crystal; symmetry; functional; formation energy [eV per atom]; measured
Al4Cu2LaSi; Pmm2; DFT (r2SCAN); -0.36; -
ZrSrP2; R-3m; hybrid DFT (HSE06); -1.38; -
Ba2YNbO6; Fm-3m; r2SCANh; -3.41; -
β-Ta2N; -; r2SCAN+rVV10; -1.09; formation enthalpy -270.7 kJ/mol (298.15 K, combustion bomb calorimetry)
AgCuAl2S4; I-42m; rev-vdW-DF2; -0.82; -
ZnAlON; P3m1; DFT (r2SCAN); -1.69; -
CuSiON; Pmc21; hybrid DFT (HSE06); -1.37; -
CrVB2; Amm2; DFT (r2SCAN); -0.67; -